* InGa3Al2N6 (space group Cm), neutral Ga vacancy (site 1 of 3), 36-atom cell, from the pure elements: MACE-MPA-0 (machine-learned potential) defect formation enthalpy ΔH<sub>f</sub> 6.27 eV
* Ta<sub>5</sub>NbN<sub>6</sub> (space group No. 6), neutral Nb-on-Ta antisite defect (site 3 of 5), relative to the pure elements, supercell of 24 atoms: SevenNet-0 (machine-learned potential) defect formation enthalpy ΔH<sub>f</sub> 0.15 eV
* R-manganese dioxide, (100) face, 18.1 Å thin film: PBE+U (remark: not the ground state; doubtful: it includes the strain energy of another functional's geometry) γ<sub>surf</sub> 1.18 J m-2
* InAs (space group Cmc21), Te substituting for As, under +1.2% of biaxial strain in the (11-20) plane, 25% Te: rSCAN computed energy of the lowest unoccupied state relative to the highest occupied state 0.000 eV
* WMoS<sub>3</sub>Te (space group No. 156), P-for-S substitution (site 3 of 3), sublattice concentration 1/12: PET-OMat-S+D3(BJ) (machine-learned potential) substitution energy 1.29 eV
* BaSrHfZrO<sub>6</sub> (space group No. 82), Nb-for-Zr substitution, sublattice concentration 1/4: DFT-PBEsol (remark: doubtful) net magnetic moment of the simulation cell (spin only) 0.000 Bohr magnetons, largest local spin magnetic moment μ<sub>spin</sub> 0.000 Bohr magnetons
* ordered AlAs<sub>0.5</sub>P<sub>0.5</sub> (space group No. 11): DFT-PBE average volume per atom 23.0 Å^3/atom
* TiSSe (space group No. 156): DFT (r2SCAN) D(E) averaged from about 0.4 eV below to about 0.4 eV above E<sub>F</sub> 0.205 states/eV per atom
* Ga<sub>5</sub>AlPAs<sub>5</sub> (space group No. 6), neutral As-on-Ga antisite defect (site 5 of 5), 24-atom supercell: DFT (r2SCAN) (remark: doubtful) net magnetic moment of the simulation cell (spin only) 0.006 Bohr magnetons
* HfZrC2 (space group Pmmn), (010) surface, 4.6 Å film: DFT-PBE (remark: doubtful: it includes the strain energy of another functional's geometry) γ<sub>surf</sub> 1.75 J m-2
* magnesium metagermanate (MgGeO<sub>3</sub>) (space group No. 12), neutral Mg vacancy, 30-atom supercell: B3LYP computed max. energy gap near E<sub>F</sub> 2.817 eV, computed energy of the lowest unoccupied state relative to the highest occupied state 1.031 eV, net magnetic moment of the simulation cell (spin only) 2 Bohr magnetons, largest local spin magnetic moment μ<sub>spin</sub> 0.624 Bohr magnetons; vs expt.: undoped MgGeO3 (Pbca): optical gap = 5.68 eV (polycrystal, 295 K, diffuse reflectance)
* Hf<sub>2</sub>SnS<sub>6</sub> (space group No. 12), nanosheet, layer number N = 1: PBE+D3(BJ) conduction band minimum below the vacuum level 5.44 eV